Computed values

With LC-ωPBE, we obtain for CuAu-ordered CuInS2 (P-4m2) (+1.5% biaxial strain in the (110) plane) an average volume per atom of 20.9 Å³/atom. When unstrained CuInS2 (I-42d) is measured, the volume is 21.22 Å³/atom (diffraction).

With PET-OMAD-S+D3(BJ) (machine-learned potential), we obtain for XeF2 (I4/mmm, no. 139) (at 2 GPa) an average volume per atom of 18.5 Å³/atom.

With hybrid DFT (HSE06), we obtain for Nb2C (Pnnm, no. 58) an average volume per atom of 13.8 Å³/atom.

With GFN1-xTB (tight binding), we obtain for Ga3BP4 (P-4m2, no. 115) an average volume per atom of 19.8 Å³/atom.

Calculations on YAgF4 (P4/mmm) with PET-MAD-S 1.6 (machine-learned potential) yield an average volume per atom of 14.1 Å³/atom.

Calculations on MgRb4P2 (R-3m, no. 166) with DFT (PBEsol) yield an average volume per atom of 39.7 Å³/atom.

Calculations on Hg2Mg2S3Te (Cmmm, no. 65) with DFT (PBEsol) yield an average volume per atom of 21.1 Å³/atom.

Calculations on CdMgCs2AsP (I212121, no. 24) with hybrid DFT (HSE06) yield an average volume per atom of 31.0 Å³/atom.

With r²SCAN+D4, we obtain for AgCu3Cl4 (I-42m, no. 121) (-0.8% biaxial strain in the (001) plane) an average volume per atom of 20.5 Å³/atom.

With MS1, we obtain for AlGa2In2As5 (I-4m2, no. 119) an average volume per atom of 25.3 Å³/atom.

With r²SCANh, we obtain for YGdO2F2 (C2/m, no. 12) an average volume per atom of 13.4 Å³/atom.

With vdW-DF2, we obtain for NiNb4 (Fmmm, no. 69) (at 12 GPa) an average volume per atom of 16.6 Å³/atom.

With DFT (r2SCAN), we obtain for Zn2Cd3MgSe6 (P3m1, no. 156) (+0.8% biaxial strain in the (11-20) plane) an average volume per atom of 26.6 Å³/atom.

Calculations on YHBrI (P63mc, no. 186) (-1% uniaxial strain along [0001]) with HSE06+D3 yield an average volume per atom of 24.6 Å³/atom.

Calculations on B1 InN with HISS yield an average volume per atom of 12.2 Å³/atom. As measured, InN (P63mc) has a volume of 15.39 Å³/atom (diffraction).

With PET-OMat-S (machine-learned potential), we obtain for SnCrO2 (P63/mmc, no. 194) an average volume per atom of 13.9 Å³/atom.

Calculations on Nb4AlC2P (P-6m2) with TM yield an average volume per atom of 14.0 Å³/atom.

Calculations on cubic ReO3 with DFT (PBEsol) yield an average volume per atom of 13.2 Å³/atom. Measurements on it find a volume of 13.02 Å³/atom (diffraction).

With PET-OMAD-S (machine-learned potential), we obtain for WBaAs3 (C2/m, no. 12) (at 1.5 GPa) an average volume per atom of 27.1 Å³/atom.

With DFT (r2SCAN), we obtain for LaAgSi (I41md) an average volume per atom of 23.8 Å³/atom.

With PET-MAD-S 1.6 (machine-learned potential), we obtain for CuNa5SbAs (R3m, no. 160) an average volume per atom of 24.3 Å³/atom.

Calculations on Rb2HgGeSe4 (I-42m) with DFT (r2SCAN) yield an average volume per atom of 30.2 Å³/atom.

Calculations on LiAuCaGe2 (I-4m2, no. 119) with PET-OMat-S (machine-learned potential) yield an average volume per atom of 19.9 Å³/atom.

Calculations on NiMoTi2 (Fm-3m, no. 225) with DFT-LDA yield an average volume per atom of 13.6 Å³/atom.